With G0W0 with spin-orbit coupling, we obtain for Ag2ZnGeS4 in Pmn21 a calculated VBM–CBM gap of 2.03 eV. Experiment gives Ag2ZnGeS4 (tetragonal, I-42m) a band gap of 2.5 eV.
With DFT-r2SCAN, we obtain for Hf2AgN in Cmcm a V/N of 15.7 Å3/atom.
With DFT-HSE06, we obtain for wurtzite-derived Zn2PN3 a calculated VBM–CBM gap of 4.15 eV. Experimentally, it has a band gap of 4.2 eV (powder, N K-edge X-ray emission and absorption spectroscopy).
Calculations on hexagonal MoCaN2 in P63/mmc with DFT-r2SCAN yield a ΔHf of -1.08 eV/atom.
Calculations on monoclinic VS3 in P21/m with r2SCAN+D4 yield a ΔHf of -0.79 eV/atom.
Calculations on trigonal BaGeTeO6(11-22) surface in P312 with DFT-r2SCAN yield a surface energy of 0.88 J/m2.
Calculations on tetragonal MgAg2GeTe4 in I-42m with DFT-r2SCAN yield an ε_elec from r2SCAN of 9.89.
With RPBE, we obtain for the (100) surface of NbO in Pm-3m (slab: large) a RPBE-calculated fluorine adsorption energy ΔE_F* of -2.134 eV.
Calculations on triclinic LiGeSbTe3(10-2) surface in P1 with r2SCAN+rVV10 yield a surface energy of 0.35 J/m2.
With DFT-PBEsol, we obtain for tetragonal NbLaSi in P4/nmm a ΔHf of -0.57 eV/atom.
With the study of adsorption in HSE06 (starting from r2SCAN's structures), we obtain for monoclinic ZnBa2O3(10-1) surface in C2/c an energy of fluorine adsorption with the Heyd–Scuseria–Ernzerhof (HSE06) functional of 0.35 eV.
Calculations on the (0001) surface of NdNi4Ga6 in P-6m2 (no spin) with DFT-r2SCAN yield a surface energy of 1.41 J/m2.
With DFT-r2SCAN, we obtain for ZrZn2Ga in P4/mmm a modulus of elasticity in shear of 75 GPa and a modulus of elasticity in tension of 183 GPa.
Calculations on monoclinic Ga3Ba3N5 in C2/c with r2SCAN+rVV10 yield a V/N of 17.2 Å3/atom. In the lab, Ga3Ba3N5 (C2/c) shows a volume of 17.38 Å³/atom (293 K, diffraction).
With r2SCAN+U, we obtain for PbCo7B16O32 in C2 a bulk modulus B of 151 GPa.
Calculations on trigonal Zn4CdMg7O12 in P3m1 with r2SCANh yield a calculated VBM–CBM gap of 3.83 eV.